compound  space group  system  functional  remark  result  experiment
Mg2AgO6Cl  R3  -  SevenNet-l3i5 (machine-learned potential)  doubtful: it relaxed to a cell whose proportions differ from the given one's by over 8%  lowest optical phonon at the zone centre (negative if imaginary) -59.53 cm⁻¹  -
Mg2PN3  Cmc21  +1.2% biaxial strain in the (100) plane  r²SCAN  -  volume 10.9 Å³/atom  unstrained Mg2PN3 (Cmc21): volume = 10.87 Å³/atom (diffraction)